SrAlPd$_{2}$Ga (I-4m2) (lattice parameters set to SrMgPd$_{2}$Ga values) was studied in HSE06, where its calculated band gap equals 0.0 eV.

As measured, In2O3 (Ia-3) has a volume of 12.94 Å³/atom (diffraction). Within SevenNet-l3i5 (machine-learned potential), bixbyite indium oxide (Ia-3) is found to have a volume of 14 Å³/atom.

NbMo$_{2}$Al$_{9}$ (Fmmm) was studied in HSE06, where its density of states within about 0.4 eV of the Fermi level equals 0.331 states/eV per atom.

Zr$_{3}$O$_{2}$S (P6$_{3}$/mmc) was studied in r2SCAN, where its volume equals 14 Å³/atom.

Within r2SCAN, Ga2S2Se (I41md) is found to have a bulk modulus of 32 GPa.

In the lab, Al2S3 (α, P61) shows a band gap of 4.1 eV (300 K). aluminum sulfide (C2/m) was studied in r2SCAN+D3(BJ), where its calculated smallest direct gap equals 2.705 eV.

Within optB88-vdW, SrPbSe$_{2}$ (R-3m) is found to have a hole mass (harmonic mean over directions) of 0.336 m_e.

As measured, YbCo2 (Fd-3m) has a volume of 15.04 Å³/atom (diffraction). Within PBEsol, C15 YbCo$_{2}$ (remark: doubtful) is found to have a volume of 14 Å³/atom.

Ta2W4Ru (R-3m) was studied in r2SCAN, where its formation energy equals -0.1 eV/atom.

Ca$_{2}$LaTaO$_{6}$ (R-3) was studied in HSE06+BSE (remark: doubtful), where its binding energy of the lowest direct exciton equals 0.902 eV, its energy of the lowest bright exciton equals 4.967 eV and its refractive index at 589 nm with excitons equals 2.120.

BaSrPdGa (R3m) was studied in r2SCAN, where its density of states within about 0.2 eV of the Fermi level equals 1.010 states/eV per atom, its mean Fermi velocity equals 3.141 10⁵ m/s, its Drude plasma energy (mean over directions) equals 3.301 eV, its Drude plasma energy (in the basal plane) equals 3.670 eV, its resistivity times mean free path, ρλ (mean over directions) equals 17.66 10⁻¹⁶ Ω m² and its resistivity times mean free path, ρλ (in the basal plane) equals 15.16 10⁻¹⁶ Ω m².

Within PBEsol, Ca$_{3}$In$_{2}$Ga (Cmmm) is found to have a lowest optical phonon at the zone centre (negative if imaginary) of 28.92 cm⁻¹.

Within r2SCAN, ordered Zn$_{0.2}$Cd$_{0.8}$Se$_{0.2}$Te$_{0.8}$ (Imm2) is found to have a formation energy of -0.6 eV/atom.

Within PET-OMat-S (machine-learned potential), Ba$_{2}$Ag$_{5}$LaSe$_{5}$S (Cm) is found to have a volume of 27 Å³/atom.

Within r2SCAN, CaPdO$_{3}$ (P6$_{3}$22) is found to have a lowest optical phonon at the zone centre (negative if imaginary) of 105.4 cm⁻¹, a mean lattice thermal conductivity at 300 K of 24.02 W/(m K), a lattice thermal conductivity across the c axis at 300 K of 6.862 W/(m K), a lattice thermal conductivity along the c axis at 300 K of 58.35 W/(m K) and a mean lattice thermal conductivity at 300 K with a single isotope of each element of 24.71 W/(m K).

Within r2SCAN, alpha-zinc pyrovanadate (uniaxial [001] strain of -0.5%) is found to have an energy relative to the unstrained cell of 0.120 meV/atom and a uniaxial stress, positive in tension of -0.582 GPa.